Simulation summary

In the lab, InS (Pnnm) shows a volume of 23.29 Å³/atom (diffraction). PBEsol gives InS in Fm-3m a volume of 21.7 Å^3/atom.

LDA predicts that GeSiO4 in #4 (at 2 GPa) has a CBM effective mass of 0.52 m_e.

PBE predicts that AlGaIn2O6 in #187 has a c33 of 274.4 GPa, a c44 of 97.09 GPa, a ν (Hill average) of 0.303, a longitudinal wave velocity of the polycrystalline aggregate of 6.833 km s⁻¹, a transverse elastic wave velocity in the polycrystal of 3.634 km s⁻¹ and a Debye temperature derived from elastic moduli of 533.6 K.

MACE-MPA-0 (machine-learned potential) gives Si3Sn in #115 (+0.8% biaxial strain in the (001) plane) a volume of 24.1 Å^3/atom.

GW (G0W0@PBEsol) predicts that TiCl4 in P2/c has a calculated direct band gap of 4.795 eV.

PBE+D3(BJ) gives Sn2GeSe6 in C2/m (-1.2% biaxial strain in the (001) plane) a maximum distance from Ge to its first-shell neighbors of 2.608 Å and a relative change in the (001) interplanar spacing of 0.933 %.

As measured, InI (Cmcm) has a volume of 37.20 Å³/atom (diffraction). PBEsol gives indium monoiodide (InI) in #63 a volume of 34.6 Å^3/atom.

r2SCAN+rVV10 predicts that FeCuSeTe in #25 has an electronic density of states near the Fermi level (within about 0.2 eV) of 0.488 states/eV per atom, a Fermi velocity averaged over the Fermi surface of 3.776 10⁵ m/s, a spin polarization near the Fermi level of -34.28 % and a maximum atom-resolved spin moment of 3.230 μ_B.

PBEsol gives TlAlPt4P3I3 in #156 (-4.5% uniaxial strain along [0001], other dimensions held) an electronic density of states near the Fermi level (within about 0.4 eV) of 0.411 states/eV per atom, an E(ε) − E(0) of 9.123 meV per atom and a σ (uniaxial, tension positive) of -3.375 GPa.

r²SCAN gives Fe2NaO3 in #164 (remark: not the ground state) a maximum atom-resolved spin moment of 3.923 μ_B.

LDA gives cubic Ca2Sn in Fm-3m a ν (Hill average) of 0.236, a longitudinal wave velocity of the polycrystalline aggregate of 4.476 km s⁻¹, a transverse elastic wave velocity in the polycrystal of 2.632 km s⁻¹ and a Debye temperature derived from elastic moduli of 268.7 K.

PBE gives SiGe5N8 in #82 (+2% biaxial strain in the (001) plane, other dimensions held) an average nearest-neighbour interatomic distance of 1.839 Å, a shortest bond length from Ge to its first coordination sphere of 1.868 Å and a maximum distance from Ge to its first-shell neighbors of 1.908 Å.

vdW-DF gives GeSc2SeTe3 in #160 a volume of 31.5 Å^3/atom.

HSE06@PBE predicts that LuLaF6 in #10 (+0.8% uniaxial strain along [010]) (remark: doubtful: the result may have an error that comes from the set-up or the analysis) has a calculated bandgap of 11.09 eV.

PBE+D3(BJ) gives NbMo3S8 in P-6m2 (+3% biaxial strain in the (0001) plane, other dimensions held) (remark: doubtful) an electronic density of states near the Fermi level (within about 0.4 eV) of 0.195 states/eV per atom.

LDA gives AlRu2Ti in #225 (on the lattice of TiNi2Al) an electronic density of states near the Fermi level (within about 0.2 eV) of 0.792 states/eV per atom and a Fermi velocity averaged over the Fermi surface of 3.737 10⁵ m/s.

HSE06 gives SnVS4 in #156 (-1.5% biaxial strain in the (0001) plane) a magnetic moment of 0.17 μ_B/atom.

As measured, unstrained MgF2 (P42/mnm) has a band gap of 12.2 eV. GW (G0W0@PBE) predicts that fluorite MgF2 in Fm-3m (-1% uniaxial strain along [110]) has a calculated bandgap of 10.07 eV.

PBEsol gives PdNi3Si8 in P4/mmm an electronic density of states near the Fermi level (within about 0.4 eV) of 0.310 states/eV per atom.

PW91 gives CuGaInO4 in #160 (+2% uniaxial strain along [0001], other dimensions held) a magnetic moment of 0.14 μ_B/atom.

PBEsol predicts that Cu2S in I41/amd (+2.25% biaxial strain in the (001) plane) has an electronic density of states near the Fermi level (within about 0.2 eV) of 0.079 states/eV per atom, an E(ε) − E(0) of 3.338 meV per atom and an average in-plane normal stress (+ tensile, − compressive) of 1.643 GPa.

PET-MAD-S 1.6 (machine-learned potential) gives C54 TiSi2 in Fddd (at 3 GPa) (remark: without LO-TO splitting) an ω_max(Γ) of 441 cm-1.

PBE predicts that SnSiGe2O8 in #2 has a CBM effective mass of 0.24 m_e.

revPBE+D3 predicts that Rb3NaH4 in #5 has a CBM effective mass of 0.53 m_e.